Crystal & Space group & Theory & Mean atomic volume [Å3/atom] & experiment \\
\hline
C6H15N3O7 & P2_1, monoclinic & r2SCAN+rVV10 & 8 & volume = 8.83 Å³/atom (293 K, diffraction) \\
NaO2 & Pbca, orthorhombic & DFT (r2SCAN) & 13 & NaO2 (Pnnm): volume = 13.53 Å³/atom (diffraction) \\
Li2Np3Se6Tl & C2/m, monoclinic & r2SCAN+rVV10 & 27 & - \\
Bi3Gd5 & Pnma, orthorhombic & r2SCAN+rVV10 & 30 & - \\